Calculated properties

Formula  Space group  System  measured  Method  Calculated bandgap energy [eV]
In3AlP4  Amm2  +2% uniaxial strain along [010]  In3AlP4 (alloy, P63mc): band gap 2.05 eV (nanostructure, 300 K, cathodoluminescence)  HSE06@PBE  1.53
GaAs (gallium arsenide)  -  (001) biaxial strain, ε = +1.5%  unstrained GaAs (zincblende, F-43m): band gap 1.4 eV  revPBE  0.00